| crystal | space group | method | atomic volume [Å³/atom] | experiment |
|---|---|---|---|---|
| LaAg | Pm-3m | LDA | 25.5 | volume = 26.58 Å³/atom (diffraction) |